NiAs-type BaO (P63/mmc), -1.6% biaxial strain in the (11-20) plane by HSE06 => calculated band gap 3.82 eV; vs lab value: unstrained BaO (rocksalt, Fm-3m): band gap 4.0 eV
Zr3S4Te2 (P3m1), at 6 GPa by MS0 => calculated band gap 0.00 eV
monoclinic Au3I2ClBr6 (No. 12) by LDA => calculated band gap 0.00 eV
β-InSe (No. 194), -2% uniaxial deformation along [0001] by rVV10 => calculated band gap 0.00 eV; vs lab value: unstrained InSe (P63/mmc): band gap 1.34 eV (single crystal, 17 K, optical absorption edge)
cubic CrRb3Se4 (No. 217) by PBEsol => calculated band gap 0.00 eV
cubic AgCs2SbF6 (No. 225) by HSE06 => calculated band gap 3.69 eV
orthorhombic In2Ga3As2Bi3 (No. 44), (001) biaxial strain, ε∥ = +1.5%, ε⊥ = 0 by LDA => calculated band gap 0.00 eV
C3H6CrN2O6 (P21/m), at 1 GPa by SCAN => calculated band gap 1.46 eV
orthorhombic CuSe2F (No. 20) by PBEsol => calculated band gap 0.00 eV
rhombohedral Nb2HfSi2C5 (No. 160), (0001) biaxial strain, ε∥ = -4.5%, ε⊥ = 0 by OFR2 => calculated band gap 0.00 eV
tetragonal ordered InAs0.25Sb0.75 (No. 121), same cell size and shape as Ga4AsSb3 by evGW0@r2SCAN => calculated band gap 1.27 eV
BaSrSTe (R3m) by r2SCAN => calculated band gap 1.99 eV
Nb2MnIr3 (Cmmm), spins parallel by PBEsol => calculated band gap 0.00 eV
trigonal ordered CdBeSe0.5Te1.5 (No. 156) by r2SCAN => calculated band gap 1.19 eV
WSe2 (Pmn21), at 8 GPa by OFR2 => calculated band gap 0.00 eV; vs lab value: WSe2 (phase not stated) at ambient pressure: band gap 1.2 eV (multilayer, approximate)
LiAu2 (Fd-3m) by LDA => calculated band gap 0.00 eV
cubic VCuO3 (No. 204), (001) in-plane biaxial strain of -1% by r2SCAN => calculated band gap 0.00 eV
rhombohedral SnMoTiS6 (No. 146) by PBEsol (remark: doubtful: the gap is so narrow that the bands may be crossed or inverted) => calculated band gap 0.12 eV
trigonal In6TeSe2S3 (No. 156), -3% uniaxial deformation along [11-20] by optPBE-vdW => calculated band gap 0.00 eV
tetragonal InAu4Ba2Si3 (No. 115) by HSE06 => calculated band gap 0.00 eV
monoclinic BiHgSb (No. 12) by HSE06 => calculated band gap 0.00 eV
SrLaAgSe3 (C2/m) by HSEsol => calculated band gap 1.66 eV
monoclinic ordered Mg0.25Hg0.75Te0.25Se0.75 (No. 8) by HSE06 => calculated band gap 0.41 eV
hexagonal Mo6ZrP4 (No. 187), same cell size and shape as ZrFe6P4 by TASK => calculated band gap 0.00 eV